Simulation summary

We ran HSE06 on ZnPd2Ag in P4/mmm, tetragonal (started as Cmmm) and found that its electronic DOS in a window of about ±0.2 eV centered on the Fermi energy is 0.134 states/eV per atom, its Voigt–Reuss–Hill shear modulus is 38.63 GPa, its aggregate Young's modulus Y (VRH) is 105.7 GPa, its energy relative to the Fm-3m phase is 12.03 meV atom⁻¹, its Poisson's ratio (Voigt–Reuss–Hill average) is 0.367 and its longitudinal sound velocity vl (polycrystalline) is 4.196 km/s. When Mn3Ge in Pm-3m (+3% uniaxial strain along [001]) is calculated with LDA, the electronic DOS in a window of about ±0.2 eV centered on the Fermi energy is 1.181 states/eV per atom, the Fermi velocity averaged over the Fermi surface is 1.875 10⁵ m/s, the spin polarization P close to the Fermi level is 63.57 % and the largest single-site spin moment (m_max) is 1.564 μ_B. Experimentally, unstrained Mn3Ge (hexagonal, breathing kagome, P63/mmc) has an ordered moment of 2.2 μB (for Mn, 10 K, polarized neutron diffraction). We ran PBEsol on V2NbSi in Ama2, orthorhombic and found that its electronic DOS in a window of about ±0.2 eV centered on the Fermi energy is 1.351 states/eV per atom, its Voigt–Reuss–Hill shear modulus is 66.74 GPa, its aggregate Young's modulus Y (VRH) is 180.2 GPa, its Poisson's ratio (Voigt–Reuss–Hill average) is 0.350, its longitudinal sound velocity vl (polycrystalline) is 6.578 km/s and its isotropic aggregate VS is 3.160 km/s. We ran rev-vdW-DF2 on Hf2WS4Se2 in Cm and found that its electronic DOS in a window of about ±0.2 eV centered on the Fermi energy is 0.441 states/eV per atom. We ran BEEF-vdW on Cu4Ca3Sr in P3m1, trigonal and found that its electronic DOS in a window of about ±0.2 eV centered on the Fermi energy is 0.557 states/eV per atom. When MoSe3 in Cmcm, orthorhombic is calculated with rVV10, the electronic DOS in a window of about ±0.2 eV centered on the Fermi energy is 0.577 states/eV per atom. We ran PBEsol on Ba2Mn3O5 in Immm and found that its electronic DOS in a window of about ±0.2 eV centered on the Fermi energy is 0.244 states/eV per atom, its spin polarization P close to the Fermi level is 2.28 % and its largest single-site spin moment (m_max) is 4.189 μ_B. When Cu7Pd3 in C2/m, monoclinic (-1.2% uniaxial strain along [001]) is calculated with HSE06, the electronic DOS in a window of about ±0.2 eV centered on the Fermi energy is 0.202 states/eV per atom, the energy difference ΔE with respect to the unstrained lattice is 1.103 meV atom⁻¹ and the σ (uniaxial, tension positive) is -2.252 GPa. We ran r2SCAN+rVV10 on Ti2TaSiC4 in P3m1, trigonal (-4.5% biaxial strain in the (10-10) plane, other dimensions held) and found that its electronic DOS in a window of about ±0.2 eV centered on the Fermi energy is 0.243 states/eV per atom, its energy difference ΔE with respect to the unstrained lattice is 77.29 meV atom⁻¹ and its half-trace of the in-plane stress tensor (compression negative) is -23.71 GPa. When Ru in Pm-3n is calculated with LDA, the electronic DOS in a window of about ±0.2 eV centered on the Fermi energy is 1.298 states/eV per atom. We ran vdW-DF-cx on Ta4IrRhCo2 in Amm2 and found that its electronic DOS in a window of about ±0.2 eV centered on the Fermi energy is 0.933 states/eV per atom. When Au2Pd7 in P-31m, trigonal is calculated with HSE12s, the electronic DOS in a window of about ±0.2 eV centered on the Fermi energy is 1.055 states/eV per atom. When Hf2ZrVMn2Si4 in Cm (+2.4% uniaxial strain along [010], other dimensions held) is calculated with HSE06, the electronic DOS in a window of about ±0.2 eV centered on the Fermi energy is 0.363 states/eV per atom, the energy difference ΔE with respect to the unstrained lattice is 7.727 meV atom⁻¹ and the σ (uniaxial, tension positive) is 6.489 GPa. We ran PBEsol on Hf3Si2N in P-3m1, trigonal and found that its electronic DOS in a window of about ±0.2 eV centered on the Fermi energy is 0.440 states/eV per atom. When Ni2PdCoSi4 in Pm, monoclinic (+3% biaxial strain in the (001) plane) is calculated with rev-vdW-DF2, the electronic DOS in a window of about ±0.2 eV centered on the Fermi energy is 0.287 states/eV per atom. When SnAgNi2 in F-43m, cubic is calculated with PBEsol, the electronic DOS in a window of about ±0.2 eV centered on the Fermi energy is 0.589 states/eV per atom and the Fermi velocity averaged over the Fermi surface is 5.972 10⁵ m/s.